DFT results

With r²SCAN+D3(BJ)-ATM+SOC, we obtain for a neutral Nb-on-Hf antisite in HfNb2VC4 (I4/mmm) (32-atom cell) a density of states within about 0.4 eV of the Fermi level of 0.420 states/eV per atom. Calculations on substitutional calcium on the cobalt site in B2 CoGa (Pm-3m, cubic) (1 in 16) with DFT-PBEsol yield a density of states within about 0.4 eV of the Fermi level of 0.552 states/eV per atom, a spin polarisation near the Fermi level of 7.14 %, a net spin moment of the cell of 2.574 μB and a largest spin moment on one atom of 0.341 μB. With DFT-PBEsol, we obtain for BaPtGa (P213, cubic) a Poisson's ratio (Hill average) of 0.405, a longitudinal speed of sound in a polycrystal of 2.948 km/s, a transverse speed of sound in a polycrystal of 1.177 km/s and an elastic Debye temperature of 133.5 K. With DFT-PBEsol, we obtain for a neutral vacancy on the platinum sublattice (site 2 of 2) in Ca4Pt3 (R-3m, rhombohedral) (28-atom cell, Pt-rich) a formation energy of 1.87 eV. Calculations on SrZnOTe (P63mc, hexagonal) with hybrid DFT (HSE06) yield a calculated band gap of 2.81 eV. With DFT (r2SCAN), we obtain for the (100) facet of La2Au2Ga (P4/mbm, tetragonal) (7.9 Å film) a work function of 3.13 eV. With DFT (LDA), we obtain for the (100) surface of Ca3Ag2F8 (P2/m) (13.3 Å film) a calculated smallest direct gap of 1.973 eV. Calculations on Mo6MnFeAl4C4 (Cm, monoclinic) with BEEF-vdW (remark: doubtful: it includes the strain energy of another functional's geometry) yield an energy of mixing from Mo3MnAl2C2 and Mo3FeAl2C2 in the P3m1 structure of 0.436 meV/atom. Calculations on substitutional cadmium on the indium site (site 2 of 2) in Mg12PtIn3 (P4/mmm, tetragonal) (1 in 6) with DFT (r2SCAN) yield a substitution energy of 0.20 eV. With HISS, we obtain for a 2D sheet of Ti2ZrMoTe8 (P2/m, monoclinic) (1 layer) (remark: not the ground state) a calculated band gap of 0.00 eV. Calculations on CoNi (P-6m2, hexagonal) with DFT (LDA) yield a net magnetic moment of 1.14 μB/atom. Experimentally, Co0.5Ni0.5 (alloy, Fm-3m) has a saturation moment per atom of 1.14 μB. With r²SCAN+SOC, we obtain for Hg substituting for Zn (site 1 of 3) in SrZn11 (I41/amd) (1 in 22) a density of states within about 0.4 eV of the Fermi level of 0.185 states/eV per atom. With DFT (r2SCAN), we obtain for substitutional manganese on the iron site in Zr2FePtSb2 (I-42d, tetragonal) (1 in 4) (remark: doubtful) a lattice constant a of 6.278 Å, a lattice constant c of 12.42 Å, a mean distance from the doped site to its 8 nearest neighbours of 2.673 Å and a change in volume per atom of 1.040 %. Calculations on substitutional bismuth on the mercury site (site 2 of 2) in Hg2Zn4S3Se3 (P3m1, trigonal) (1 in 8) with r²SCAN+D3(BJ) yield a substitution energy of 1.41 eV. With DFT-PBEsol, we obtain for a thin (110)-oriented layer of PdCd (about 11 Å thick) a density of states within about 0.2 eV of the Fermi level of 0.422 states/eV per atom. Calculations on Ru5Si3 (Pbam, orthorhombic) with DFT-PBEsol yield a density of states within about 0.4 eV of the Fermi level of 0.784 states/eV per atom. With r²SCAN+SOC, we obtain for substitutional sulfur on the selenium site in Y3Sb2Se (P-3m1, trigonal) (1 in 4) (remark: doubtful: it includes the strain energy of another functional's geometry) a substitution energy of -0.23 eV. Calculations on tetragonal potassium manganese fluoride (I4/mcm, tetragonal) with PBEsol+U (remark: not the ground state) yield a largest spin moment on one atom of 4.658 μB. Experiment gives KMnF3 (Pnma) an ordered moment of 4.8 μB (for Mn, give or take 0.2, at 10 K, by neutron diffraction, on a powder). Calculations on Ti2TaNi2Al5 (P4/mbm, tetragonal) with DFT-PBEsol yield an elastic constant C33 of 262.5 GPa, an elastic constant C44 of 107.4 GPa, a Poisson's ratio (Hill average) of 0.270, a longitudinal speed of sound in a polycrystal of 6.473 km/s, a transverse speed of sound in a polycrystal of 3.633 km/s and an elastic Debye temperature of 493.2 K. Calculations on MnGaB (Cmmm, orthorhombic) with DFT (r2SCAN) yield a volume of 10.8 Å³/atom. Calculations on substitutional tantalum on the scandium site in Sc2IrAl (Fm-3m, cubic) (1 in 16) with GAM yield a density of states within about 0.4 eV of the Fermi level of 0.536 states/eV per atom. With hybrid DFT (HSE06), we obtain for a thin (001)-oriented layer of NiAu (about 14 Å thick) a density of states within about 0.2 eV of the Fermi level of 0.225 states/eV per atom, a spin polarisation near the Fermi level of -4.15 % and a largest spin moment on one atom of 0.860 μB. With HSE06+D3(BJ), we obtain for TaNbSn2S4Se4 (P-1, triclinic) a calculated band gap of 0.00 eV. Calculations on the (010) surface of CaNi2In2 (C2/m) (8.0 Å film) with hybrid DFT (HSE06) yield a calculated band gap of 0.00 eV. Calculations on Ta3WCu4Al4 (Cm) with rev-vdW-DF2 yield a density of states within about 0.4 eV of the Fermi level of 0.419 states/eV per atom. With HSE06@PBE, we obtain for SrMg2N2 (P4mm, tetragonal) a calculated widest gap near the Fermi level of 2.184 eV and a calculated gap between filled and empty levels of 2.184 eV. With DFT-PBEsol, we obtain for neutral antisite niobium on the tantalum sublattice (site 2 of 4) in Ta4NbWP6 (Imm2, orthorhombic) (36-atom cell, from the pure elements) a formation energy of -0.17 eV. With r²SCAN+SOC, we obtain for the (100) facet of W3Si4 (I4/mmm, tetragonal) (4.8 Å film) a density of states within about 0.2 eV of the Fermi level of 0.617 states/eV per atom. Calculations on CsRb2Ag3AsP (R3m, rhombohedral) with DFT (LDA) yield a mean electron effective mass of 0.25 m_e. Calculations on the (001) surface of rock-salt KBr (Fm-3m) (19.7 Å film) with DFT-PBEsol yield a share of 589 nm light that the free film absorbs of 0.000 % and a share of 193 nm light that the free film absorbs of 16.27 %. With DFT (r2SCAN), we obtain for Sr substituting for Ba in BaCuSi (P213) (1 in 8) a density of states within about 0.4 eV of the Fermi level of 0.525 states/eV per atom. Calculations on Ba2NiF6 (P-3m1, trigonal) with HSE12s yield a calculated band gap of 8.52 eV.